First-principles data

SnZnSSe (P$\bar{6}$m2), under an applied pressure of 1 GPa by rev-vdW-DF2 -> volume per atom 27.6 Å^3/atom
Ge$_{4}$SSe$_{2}$Te (Pm), uniaxially strained by +1.5% along [001] by rev-vdW-DF2 -> volume per atom 24.4 Å^3/atom
lead aluminum tantalum oxide (Pb$_{2}$AlTaO$_{6}$) (P4/mmm) by r²SCAN -> volume per atom 12.1 Å^3/atom
WCu intermetallic (P4/nmm), (100) in-plane biaxial strain of +0.8% by GGA-PBEsol -> volume per atom 14.0 Å^3/atom
orthorhombic barium orthosilicate (Pnma), under an applied pressure of 2 GPa by GGA-PBEsol -> volume per atom 15.4 Å^3/atom; vs lab value: Ba2SiO4 (Pnma) at ambient pressure: volume 15.84 Å³/atom (diffraction)
ordered In$_{0.75}$Ga$_{0.25}$N (Pm) by PBEsol+D3(BJ) -> volume per atom 14.4 Å^3/atom
thallium gallium sulfide (P$\bar{6}$m2) by PBE+D3(BJ) -> volume per atom 24.5 Å^3/atom
gallium(III) arsenide (P6$_{3}$/mmc) by GGA-PBEsol -> volume per atom 19.2 Å^3/atom; vs lab value: GaAs (F-43m): volume 22.59 Å³/atom (diffraction)
barium titanium hafnium oxide (BaTi$_{2}$HfO$_{6}$) (P4/mmm), under an applied pressure of 8 GPa by r²SCAN -> volume per atom 11.4 Å^3/atom
SnZrSiO6 (P2) by SevenNet-l3i5 (machine-learned potential) -> volume per atom 20.9 Å^3/atom
SiRu (R$\bar{3}$m) by GGA-PBEsol -> volume per atom 12.9 Å^3/atom
zinc lead oxide (ZnPbO$_{2}$) (P4mm) by rev-vdW-DF2 -> volume per atom 16.4 Å^3/atom
ideal beta-cristobalite silicon dioxide, under an applied pressure of 1.5 GPa by GGA-PBE -> volume per atom 17.1 Å^3/atom; vs lab value: SiO2 (Fd-3m) at ambient pressure: volume 15.04 Å³/atom (diffraction)
WNbS3Te (P3m1), +0.8% biaxial strain in the (0001) plane by PBE+D3(BJ) -> volume per atom 19.4 Å^3/atom
gallium aluminum nitride (Ga$_{5}$AlN$_{6}$) (P3m1) by GGA-PBEsol -> volume per atom 11.2 Å^3/atom
AsF5 (I4/m), -0.5% biaxial strain in the (001) plane by LDA -> volume per atom 11.4 Å^3/atom; vs lab value: unstrained AsF5 (P63/mmc): volume 15.42 Å³/atom (diffraction)
MgCu2-type lanthanum dialuminide by PET-MAD-S 1.6 (machine-learned potential) -> volume per atom 22.6 Å^3/atom
open-framework silicon (Si24) by PET-OMat-S (machine-learned potential) -> volume per atom 22.0 Å^3/atom; vs lab value: Si (Fd-3m): volume 20.02 Å³/atom (298 K, diffraction)
Si$_{3}$Al (I4/mmm), under an applied pressure of 8 GPa by PET-MAD-S 1.6 (machine-learned potential) (remark: doubtful: it relaxed to a cell whose proportions differ from the given one's by over 8%) -> volume per atom 13.4 Å^3/atom
Ba2ZrSnO6 (P4/mmm) by GGA-PBEsol -> volume per atom 14.3 Å^3/atom
NbMoWTiO$_{8}$ (Pm) by PET-OMat-S (machine-learned potential) (remark: doubtful: it relaxed to a cell whose proportions differ from the given one's by over 8%) -> volume per atom 12.1 Å^3/atom
RuOS (Cmmm) by GGA-PBE -> volume per atom 13.8 Å^3/atom
Hf$_{2}$ZrSiO$_{8}$ (Cm) by GGA-PBE -> volume per atom 13.0 Å^3/atom
Mg3Sc2N4 (C2/c) by PET-OMat-S (machine-learned potential) -> volume per atom 12.7 Å^3/atom